compound; symmetry; system; functional; average volume per atom [Å³/atom]; experimental value
Ga3CuMg3Ge2; No. 189; -; MACE-MPA-0 (machine-learned potential); 18.0; -
Al3Ag2LiO6; No. 12; -; MACE-MPA-0 (machine-learned potential); 11.1; -
ZnAg2SiS2Se2; No. 42; -; HSE06 hybrid DFT; 22.7; -
WO2; No. 160; -; SevenNet-0+D3(BJ) (machine-learned potential); 14.0; WO2 (P21/c): volume 11.09 Å³/atom (diffraction)
CoGa2Ta; No. 22; -; MACE-MPA-0 (machine-learned potential); 14.5; -
MgAs2; No. 11; -; HSEsol; 19.7; -
Cu2SiSe3; Imm2; -; r2SCAN+D3(BJ)+SOC; 20.3; -
WTa5; No. 65; -; GGA-PBEsol; 17.3; -
WRu3Si4; R3; -; DFT-LDA; 13.1; -
NaInO2; R-3m; -; r2SCAN meta-GGA; 12.4; -
ordered Mo0.25W0.75; No. 71; biaxial ε∥ = -1%, (010) plane; GGA-PBEsol; 15.4; -
CrB-type CaSi; No. 63; ε_[100] = -1%, uniaxial; PBEsol+D3; 22.5; unstrained CaSi (Cmcm): volume 24.22 Å³/atom (diffraction)
Cd2GeTe4; No. 82; -; HSE06 hybrid DFT; 33.8; -
Ge9Si; R3m; -; DFT-LDA; 21.6; -
Mo3TiS6Te2; No. 156; biaxial ε∥ = +3%, (0001) plane; DFT-LDA; 19.8; -
YNiSe; No. 38; -; r2SCAN+rVV10; 17.9; -
GaCo3Sc2; No. 166; ε_[1-100] = -0.5%, uniaxial; r2SCAN meta-GGA; 13.8; -
SrK2SiO4; No. 121; -; MACE-MPA-0 (machine-learned potential); 17.7; -
Ni4BC; No. 123; -; GGA-PBEsol; 9.0; -
Ni3Nb2Mg; No. 123; biaxial ε∥ = +0.8%, (001) plane; PET-OMAD-S (machine-learned potential); 13.8; -
ordered Sr0.5Ca0.5Ag2S2; No. 12; -; GGA-PBEsol; 20.6; -
NbNiSi; Imma; -; HSE06 hybrid DFT; 12.9; -
Hf6Te3Se; Amm2; -; SCAN+rVV10; 23.9; -
ordered Hf0.5Ti0.5Ru; No. 123; -; r2SCAN meta-GGA; 15.7; -
SnInP; No. 216; -; DFT-LDA; 26.2; -
Zr2NbC; No. 63; -; PET-OMat-S (machine-learned potential); 16.7; -
Ag2CuScY2O6; No. 5; -; r2SCAN meta-GGA; 15.2; -
TaZr3Si4; No. 6; -; DFT-LDA; 16.3; -
Cu5Au3; No. 65; external pressure of 9 GPa; GGA-PBEsol; 12.9; -
B3N2As; No. 156; -; GGA-PBEsol; 8.1; -
ZrSe3; No. 11; biaxial ε∥ = -1.5%, (001) plane; r2SCAN+D3(BJ); 23.4; unstrained ZrSe3 (P21/m): volume 23.89 Å³/atom (diffraction)
AlCo3V2; No. 123; -; optPBE-vdW; 12.1; -